Simulation summary

RbCdScTe3 (Cmcm, No. 63) | HSE06 | calculated minimum vertical gap between the valence and conduction bands: 1.85 eV
alpha-TeO2 | r2SCAN (remark: without LO-TO splitting) | ω_max(Γ): 779 cm^-1 [experiment: highest zone-centre phonon 786 cm⁻¹ (at 85 K, by Raman scattering, on a single crystal)]